Compound; Space group; Method; Volume [Å³ per atom]; expt.
potassium persulfate (K2S2O8); P-1; r²SCAN; 15.1; volume 14.60 Å³/atom (diffraction)
FeOBr; Pmmn; r2SCAN+U+rVV10; 18.0; -